PBEsol, at 300 K with vibrations gives Yb2RhCu3 in R-3m, rhombohedral a V(300 K) from PBEsol including phonons of 16.15 Å3/atom. PBEsol, at 300 K with vibrations gives cubic Laves phase LuCo2 in Fd-3m, cubic a V(300 K) from PBEsol including phonons of 14.14 Å3/atom. As measured, it has a volume of 15.06 Å³/atom (diffraction). PBEsol, at 300 K with vibrations predicts that V14OsSb in Pm-3m, cubic has a V(300 K) from PBEsol including phonons of 13.53 Å3/atom. PBEsol, at 300 K with vibrations gives Zr5Ir3H in P63/mcm, hexagonal a V(300 K) from PBEsol including phonons of 17.00 Å3/atom. PBEsol, at 300 K with vibrations gives La2Rh2In in P4/mbm a V(300 K) from PBEsol including phonons of 22.83 Å3/atom. PBEsol, at 300 K with vibrations gives NiGa in P213 a V(300 K) from PBEsol including phonons of 12.31 Å3/atom. Measurements on NiGa (Pm-3m) find a volume of 12.02 Å³/atom (diffraction). PBEsol, at 300 K with vibrations predicts that Y2PdAg2 in I4/mmm, tetragonal has a V(300 K) from PBEsol including phonons of 20.89 Å3/atom. PBEsol, at 300 K with vibrations gives Tm4IrHg2Cd in P4/mmm, tetragonal a V(300 K) from PBEsol including phonons of 22.34 Å3/atom. PBEsol, at 300 K with vibrations gives Ni3Si7P10 in Cm, monoclinic a V(300 K) from PBEsol including phonons of 17.25 Å3/atom. PBEsol, at 300 K with vibrations predicts that Ti2Be17 in R-3m, rhombohedral has a V(300 K) from PBEsol including phonons of 8.82 Å3/atom. PBEsol, at 300 K with vibrations gives PrOsIrB2 in Fdd2, orthorhombic a V(300 K) from PBEsol including phonons of 15.05 Å3/atom. PBEsol, at 300 K with vibrations predicts that DyIrSi2 in Cmcm, orthorhombic has a V(300 K) from PBEsol including phonons of 17.66 Å3/atom. PBEsol, at 300 K with vibrations gives MoP2 in Cmc21, orthorhombic a V(300 K) from PBEsol including phonons of 14.46 Å3/atom. PBEsol, at 300 K with vibrations gives α-LiGaO2 in R-3m, rhombohedral a V(300 K) from PBEsol including phonons of 9.02 Å3/atom. Experimentally, LiGaO2 (Pna21) has a volume of 10.75 Å³/atom (diffraction). PBEsol, at 300 K with vibrations gives Y3Ir in Pnma, orthorhombic a V(300 K) from PBEsol including phonons of 26.26 Å3/atom. PBEsol, at 300 K with vibrations predicts that Zr3O in P-31m has a V(300 K) from PBEsol including phonons of 17.70 Å3/atom. Experiment gives Zr3O (R-3c) a volume of 17.83 Å³/atom (diffraction). PBEsol, at 300 K with vibrations gives SrCaPb in Pnma, orthorhombic a V(300 K) from PBEsol including phonons of 35.21 Å3/atom. In experiments on SrCaPb (Pnma), the volume is 35.84 Å³/atom (diffraction). PBEsol, at 300 K with vibrations predicts that ZnAl7 in Fm-3m, cubic has a V(300 K) from PBEsol including phonons of 16.31 Å3/atom. PBEsol, at 300 K with vibrations predicts that YRuB2 in Pnma, orthorhombic has a V(300 K) from PBEsol including phonons of 12.28 Å3/atom. PBEsol, at 300 K with vibrations gives Ti2BC in Cmcm a V(300 K) from PBEsol including phonons of 10.41 Å3/atom. PBEsol, at 300 K with vibrations predicts that ZrAl4C4 in P-3m1 has a V(300 K) from PBEsol including phonons of 11.85 Å3/atom. PBEsol, at 300 K with vibrations predicts that SmRhSi3 in I4mm, tetragonal has a V(300 K) from PBEsol including phonons of 17.10 Å3/atom. PBEsol, at 300 K with vibrations gives LiSn in P2/m, monoclinic a V(300 K) from PBEsol including phonons of 20.53 Å3/atom. In experiments on it, the volume is 20.53 Å³/atom (diffraction). PBEsol, at 300 K with vibrations predicts that zincblende MgSe in F-43m, cubic has a V(300 K) from PBEsol including phonons of 26.33 Å3/atom.